| crystal | space group | case | theory | remark | result | observed |
|---|---|---|---|---|---|---|
| Fe$_{2}$CoPd | P4/mmm | constrained to the Fe$_{2}$CoNi lattice | LDA | - | magnetization M 1.78 μB per atom | - |
| MgSnO$_{2}$ | P$\bar{6}$m2 | - | GGA-PBE | - | ΔE$_{f}$ -1.50 eV per atom | - |
| Al$_{3}$Hf$_{2}$C$_{2}$N$_{3}$ | Imm2 | - | GGA-PBE | - | volume per atom 10.5 Å^3/atom | - |
| hexagonal zinc telluride | P6$_{3}$mc | - | PBE+D3(BJ) | - | volume per atom 28.2 Å^3/atom | volume 27.59 Å³/atom (diffraction) |
| NbTa | P4/mmm | - | LDA | without LO-TO splitting | highest Γ-point phonon frequency 198 cm⁻¹ | - |
| wurtzite aluminum arsenide | - | - | GGA-PBE | - | ε$_{s}$ 11.5 | AlAs (zincblende, F-43m): static permittivity 10.1 (298 K) |
| Pb$_{2}$SnNb$_{3}$O$_{9}$ | P$\bar{3}$m1 | under biaxial strain of -1.6% in the (0001) plane | PET-OMAD-S (machine-learned potential) | - | volume per atom 13.1 Å^3/atom | - |
| Sr$_{2}$ZrRuO$_{6}$ | I4/m | under biaxial strain of +3.6% in the (001) plane | GGA-PBEsol | - | magnetization M 0.20 μB per atom | - |
| w-boron nitride | P6$_{3}$mc | - | GGA-PBE | without LO-TO splitting | highest Γ-point phonon frequency 1110 cm⁻¹ | BN (hexagonal, AA' stacking, P63/mmc): highest zone-centre phonon 1366 cm⁻¹ (Raman spectroscopy) |
| VHf$_{2}$NbO$_{8}$ | Cmm2 | - | MACE-MPA-0 (machine-learned potential) | - | lowest optical-branch frequency at the BZ center (negative for an imaginary mode) 69.64 cm⁻¹ | - |
| GeTe (germanium telluride) | - | sheet, +1% equibiaxial in-plane strain | WC | - | lowest optical-branch frequency at the BZ center (negative for an imaginary mode) 58.42 cm⁻¹ | - |
| W$_{3}$MoN$_{4}$ | Pmm2 | under biaxial strain of +1.6% in the (100) plane | optB88-vdW | - | density of electronic states g(E) within roughly 0.2 eV on either side of the Fermi level 0.526 states/eV per atom | - |
| NaCl-type scandium bismuthide | - | - | RPBE | - | volume per atom 28.4 Å^3/atom | - |
| CdInAlO$_{4}$ | R3m | - | SevenNet-l3i5 (machine-learned potential) | - | volume per atom 12.7 Å^3/atom | - |
| ZrS$_{2}$ (zirconium disulfide) | - | sheet, constrained to the SnS$_{2}$ lattice | CHGNet 0.3.0 (machine-learned potential) | without LO-TO splitting | highest Γ-point phonon frequency 301 cm⁻¹ | - |
| AlB3N2P2 | Imm2 | - | PET-OMat-S+D3(BJ) (machine-learned potential) | - | volume per atom 13.8 Å^3/atom | - |
| CdMnSe$_{2}$ | Cm | - | LDA | doubtful | hole conductivity effective mass (directional harmonic mean) 0.368 mₑ | - |
| SnS (tin monosulfide) | P6$_{3}$/mmc | - | LDA | - | compression modulus 57 GPa | SnS (Pnma): bulk modulus 36.6 GPa (synchrotron powder XRD under pressure) |
| rutile hafnium oxide | - | - | MS2 | - | calculated minimum direct band gap 4.130 eV | HfO2 (monoclinic, P21/c): smallest direct gap 5.61 eV (powder, 300 K, diffuse reflectance) |
| ScZnAlO$_{4}$ | R3m | under biaxial strain of +2% in the (0001) plane | GGA-PBEsol | - | strain energy per atom 7.509 meV/atom; average in-plane stress (tensile positive) 5.606 GPa | - |
| HfTiO4 | P-421m | +1% uniaxial strain along [100] | GGA-PBE | doubtful | effective mass of electrons 3.29 mₑ | - |
| Mg5Zn2O7 | I4/mmm | - | GGA-PBE | - | volume per atom 9.8 Å^3/atom | - |
| In2BP2As | Imm2 | - | PET-OMAD-S (machine-learned potential) | - | ΔE$_{f}$ -0.07 eV per atom | - |
| SiCO$_{4}$ | P2$_{1}$ | - | GGA-PBE | - | effective mass of electrons 0.60 mₑ | - |